DFT results

KHCl2 [C2/c]; MACE-MPA-0 (machine-learned potential) (remark: doubtful: it relaxed to a cell whose proportions differ from the given one's by over 8%); energy of formation: -1.36 eV per atom
Ga2In5N3As4 [#160]; PET-OMAD-S (machine-learned potential) (remark: without LO-TO splitting); top optical phonon: 556 cm⁻¹
SnZn2SiN4 [#82], under biaxial strain of +2% in the (001) plane; DFT (LDA); computed smallest direct gap: 2.010 eV
SnInAg2Ba [#119]; DFT (PBEsol); resistivity at 300 K: 22.4 μΩ cm
GeP [P-6m2]; rev-vdW-DF2; computed band gap: 0.00 eV [observed: GeP (C2/m): band gap = 0.9 eV]
YMg6Sc [#123]; DFT (PBEsol); bulk modulus: 43 GPa
NiIr2La2 [#12]; HSE03; volume: 20.9 Å³ per atom
ordered TlI0.5Cl0.5 [#38], under biaxial strain of +0.5% in the (001) plane; DFT (LDA); lowest optical phonon at the zone centre (negative if imaginary): 13.91 cm⁻¹
NbAlO4 [#216], in the GaNbO4 lattice; DFT (r2SCAN); lowest optical phonon at the zone centre (negative if imaginary): 141.9 cm⁻¹
Al4Ga3Sr [#123]; hybrid DFT (HSE06); computed band gap: 0.00 eV
Hg2Cd5S6Se [#44]; hybrid DFT (HSE06); computed band gap: 1.19 eV
NbSc2KO6 [#12]; MACE-MPA-0 (machine-learned potential); volume: 13.0 Å³ per atom
W5V3 [#229]; r2SCAN+rVV10; volume: 14.7 Å³ per atom
NiInLa2B2N2 [#115]; DFT (PBEsol) (remark: without LO-TO splitting); top optical phonon: 1056 cm⁻¹
antifluorite Li2S [#225]; hybrid DFT (HSE06); computed band gap: 4.33 eV
MgMo2O4 [Fd-3m], at 9 GPa; MS-PBEl; density of states within about 0.4 eV of the Fermi level: 0.446 states/eV per atom
perovskite InBiO3 [#33], under biaxial strain of +2.4% in the (001) plane; DFT (PBEsol); energy relative to the unstrained cell: 9.247 meV/atom; mean in-plane stress, positive in tension: 4.426 GPa
half-Heusler SnAlLi; PET-OMAD-S (machine-learned potential); shear modulus (Hill average): 28.33 GPa; Young's modulus (Hill average): 69.99 GPa; elastic constant C11: 72.63 GPa; elastic constant C12: 29.81 GPa; elastic constant C44: 34.17 GPa; Poisson's ratio (Hill average): 0.235
BiInScO2 [#107], under biaxial strain of +2.4% in the (001) plane; DFT (LDA); density of states within about 0.2 eV of the Fermi level: 0.246 states/eV per atom
Fe2RuCuSr2Si4 [#21]; hybrid DFT (HSE06) (remark: doubtful); volume: 17.9 Å³ per atom
C2N2 [#61], P = 4 GPa; MACE-MPA-0+D3(BJ) (machine-learned potential) (remark: doubtful: it relaxed to a cell whose proportions differ from the given one's by over 8%); lowest optical phonon at the zone centre (negative if imaginary): 87.43 cm⁻¹
Zn2IrSr [#160], under biaxial strain of -4.5% in the (0001) plane; SG4 (remark: without LO-TO splitting); top optical phonon: 292 cm⁻¹
CaBaLi2As2 [#164]; DFT (r2SCAN); energy of formation: -1.21 eV per atom
Al4AgNi2Ru [#123]; rev-vdW-DF2; computed band gap: 0.00 eV
LaHCl2 [P63/mmc]; r2SCAN+D3(BJ); lowest optical phonon at the zone centre (negative if imaginary): 21.96 cm⁻¹
YVB4 [P6/mmm]; SCAN; energy of formation: -0.69 eV per atom
CaPdF6 [#148]; DFT (r2SCAN); volume: 14.2 Å³ per atom [observed: volume = 14.18 Å³/atom (diffraction)]
Ta5Pd2 [I4/mmm], +1.6% biaxial strain in the (001) plane; DFT (r2SCAN); lattice constant a: 3.337 Å; lattice constant c: 21.74 Å; density: 15.33 g/cm³; mean distance to the nearest neighbour: 2.785 Å; shortest distance from Pd to its first shell of neighbours: 2.730 Å; longest distance from Pd to its first shell of neighbours: 3.337 Å
Ga2InP2Sb [#44]; hybrid DFT (HSE06); computed smallest direct gap: 0.810 eV
CuScSe2 [#113]; hybrid DFT (HSE06); energy of formation: -1.32 eV per atom
alpha-SnS [#62], P = 3 GPa; DFT (r2SCAN); volume: 23.3 Å³ per atom [observed: SnS (Pnma) at ambient pressure: volume = 24.54 Å³/atom (diffraction)]
NiRuW2 [#25], -1% uniaxial deformation along [001]; revTPSS; mean Fermi velocity: 3.560 10⁵ m/s